FeGa4 (Im-3m, no. 229) was studied in MACE-MPA-0 (machine-learned potential), where its isotropic shear modulus μ (Hill approximation) equals 63.62 GPa, its VRH Young's modulus equals 155.2 GPa, its elastic modulus C11 equals 166.6 GPa, its elastic modulus C12 equals 55.04 GPa, its elastic modulus C44 equals 69.44 GPa and its max. Γ phonon freq. (computed cell) equals 322.7 cm⁻¹.
As measured, Fe (Fm-3m) has a Young's modulus of 120 GPa (austenite (fcc), 1185 K, dynamic technique), a C11 of 154 GPa (fcc, 1428 K), a C12 of 122 GPa (fcc, 1428 K) and a C44 of 77 GPa (γ (fcc), single crystal, 1428 K, adiabatic, approximate). As measured, Fe (Im-3m) has a shear modulus of 81.4 GPa (polycrystal, 293 K, soft). fcc Fe (Fm-3m) was studied in MACE-MPA-0 (machine-learned potential) (remark: not the ground state), where its isotropic shear modulus μ (Hill approximation) equals 75.57 GPa, its VRH Young's modulus equals 162.2 GPa, its elastic modulus C11 equals 113.6 GPa, its elastic modulus C12 equals 38.19 GPa and its elastic modulus C44 equals 120.0 GPa.
LiZnN (F-43m) was studied in CHGNet 0.3.0 (machine-learned potential), where its isotropic shear modulus μ (Hill approximation) equals 35.59 GPa, its VRH Young's modulus equals 97.57 GPa, its elastic modulus C11 equals 207.8 GPa, its elastic modulus C12 equals 84.54 GPa, its elastic modulus C44 equals 24.22 GPa and its ν_VRH equals 0.371.
Experiment gives SrTiO3 (Pm-3m) a shear modulus of 115 GPa, a Young's modulus of 285 GPa, a C11 of 311.6 GPa (cubic perovskite, single crystal, 295 K, resonant ultrasound spectroscopy), a C12 of 100.64 GPa (cubic, single crystal, 298 K) and a C44 of 120.8 GPa (cubic perovskite, single crystal, 295 K, resonant ultrasound spectroscopy). Within DFT-r2SCAN, cubic SrTiO3 (Pm-3m, no. 221) is found to have an isotropic shear modulus μ (Hill approximation) of 122.8 GPa, a VRH Young's modulus of 303.3 GPa, an elastic modulus C11 of 356.7 GPa, an elastic modulus C12 of 108.4 GPa and an elastic modulus C44 of 121.8 GPa.